Simulation summary

Al₄N₃Sb (Cm, No. 8)
functional: SOGGA11
average volume per atom: 14.8 Å³ per atom

ordered Ga₀.₂₅Al₀.₇₅Sb (I-42m, No. 121)
functional: r2SCAN
average volume per atom: 29.4 Å³ per atom

YScZn₆ (P4/mmm, No. 123)
functional: LDA
average volume per atom: 15.0 Å³ per atom

TaNb₅N₃ (Cm, No. 8)
functional: PBEsol
average volume per atom: 13.2 Å³ per atom

InAlSe3 (Cc)
functional: LDA
average volume per atom: 25.7 Å³ per atom

TaWZr₂C₄ (Pmm2, No. 25)
functional: LAK
average volume per atom: 12.4 Å³ per atom

PdPtH₆ (R-3, No. 148)
functional: r2SCAN
average volume per atom: 8.5 Å³ per atom

Ta2TiNb3 (R-3m)
functional: r2SCAN
average volume per atom: 18.1 Å³ per atom

AgAlSe2 (P-4m2), -0.75% biaxial strain in the (001) plane
functional: r2SCAN+SOC
average volume per atom: 24.4 Å³ per atom
lab value: unstrained AgAlSe2 (I-42d): volume = 23.83 Å³/atom (diffraction)

BaW₂Se₆ (C2/m, No. 12)
functional: r2SCAN
average volume per atom: 28.7 Å³ per atom

Zr₂VN₃ (C2/m, No. 12)
functional: HSE06
average volume per atom: 11.2 Å³ per atom

Ta₃Sb (Pm-3n, No. 223)
functional: AM05
average volume per atom: 17.9 Å³ per atom
lab value: volume = 18.24 Å³/atom (diffraction)

Al3BP2As2 (Pmm2)
functional: PBEsol
average volume per atom: 19.2 Å³ per atom

Cs₂RbTlCl₄ (I4/mmm, No. 139), uniaxial [001] strain of -2%
functional: SCAN+rVV10
average volume per atom: 37.1 Å³ per atom

Hg₂Zn₄S₃Se₃ (P3m1, No. 156), uniaxial [0001] strain of -2%
functional: HSE06
average volume per atom: 23.3 Å³ per atom

Cd₂Mg₄SOTe₄ (C2, No. 5)
functional: r2SCAN
average volume per atom: 27.8 Å³ per atom

CuHg₂GaS₄ (I-42m, No. 121)
functional: LDA
average volume per atom: 21.1 Å³ per atom

Pt₄AuCuSn₂ (Amm2, No. 38)
functional: HSE06
average volume per atom: 16.4 Å³ per atom

Ag2WS4 (I-42m)
functional: optB88-vdW
average volume per atom: 24.5 Å³ per atom

Pb3HgSeTe3 (Amm2)
functional: PET-MAD-S 1.6 (machine-learned potential)
average volume per atom: 34.4 Å³ per atom

Na4SrP2 (R-3m)
functional: r2SCAN+SOC
average volume per atom: 23.8 Å³ per atom

Ga₂BiAsO₈ (Cmmm, No. 65)
functional: SevenNet-0 (machine-learned potential)
average volume per atom: 11.2 Å³ per atom

YbNi₂Si₂ (I4/mmm, No. 139), under biaxial strain of -1.5% in the (100) plane
functional: MACE-MPA-0 (machine-learned potential)
average volume per atom: 14.9 Å³ per atom

Nb3W2Mo4 (P-3m1)
functional: PBEsol
average volume per atom: 16.0 Å³ per atom

IrPt2 (Immm)
functional: r2SCAN
average volume per atom: 14.9 Å³ per atom

H₃OI (R3m, No. 160)
functional: rVV10
remark: doubtful: it relaxed to a cell whose proportions differ from the given one's by over 8%
average volume per atom: 15.9 Å³ per atom

ZrTaSi (I4/mmm, No. 139)
functional: r2SCAN
average volume per atom: 18.1 Å³ per atom

Ca₂IrSi (Amm2, No. 38)
functional: rev-vdW-DF2
average volume per atom: 23.8 Å³ per atom

IrAg₂Cu₃ (P2/m, No. 10)
functional: SCAN+rVV10
average volume per atom: 13.4 Å³ per atom

Ca₂AuIn₃ (Cm, No. 8)
functional: r2SCAN
average volume per atom: 25.5 Å³ per atom

CrMo₂Ru₆Si₃ (Immm, No. 71)
functional: SevenNet-0 (machine-learned potential)
average volume per atom: 13.6 Å³ per atom

LuZrGe (P4/nmm, No. 129)
functional: HSE06
average volume per atom: 22.4 Å³ per atom